Computed values

- Ba4Bi2S in I4/mmm, at 1.5 GPa: SG4 hole effective mass (harmonic mean over directions) 0.408 m_e
- Fe3AlGe2 in P6/mmm, spins ferromagnetic: WC magnetic moment 0.69 μB per atom
- La4PdCuZn2 in P-6m2: BEEF-vdW D(E) averaged from about 0.2 eV below to about 0.2 eV above E_F 1.250 states/eV per atom
- Hg2TlCsSb2 in P-3m1: DFT-PBEsol cell parameter a 4.859 Å, unit-cell edge length c 10.09 Å, D_calc 7.907 g cm⁻³, average distance from each atom to its closest neighbor 3.115 Å
- CuPS3 in P42/mnm, at 1 GPa: N12-SX computed direct band gap 2.494 eV [expt.: CuPS3 (P42/mnm) at ambient pressure: band gap = 2.2 eV (298 K, UV-vis diffuse reflectance)]
- SnCdO3 in R3c, R3 order with 100% unlike pairs: HISS (remark: doubtful: it includes the strain energy of another functional's geometry) ΔE relative to the R-3 ordered structure (25% unlike pairs) 17.27 meV atom⁻¹
- Ga3PBi2 in P4/mmm: N12 D(E) averaged from about 0.2 eV below to about 0.2 eV above E_F 0.428 states/eV per atom
- GaAl4As2Sb3 in I-4m2, -1% biaxial strain in the (001) plane: DFT (r2SCAN) cell volume per atom 26.5 Å^3/atom
- CsHfI3 in P63/mmc: hybrid DFT (HSE06) (remark: doubtful: it includes the strain energy of another functional's geometry) formation energy -1.10 eV per atom
- V2CuO6 in Amm2: DFT (r2SCAN) magnetic moment 0.11 μB per atom
- 1T-PdSe2 in P-3m1, started as C2/m: BLYP (remark: doubtful: it includes the strain energy of another functional's geometry) energy relative to the Pnnm phase -12.86 meV atom⁻¹
- Sn3MgN4 in I4/mmm: DFT (r2SCAN) D(E) averaged from about 0.2 eV below to about 0.2 eV above E_F 0.191 states/eV per atom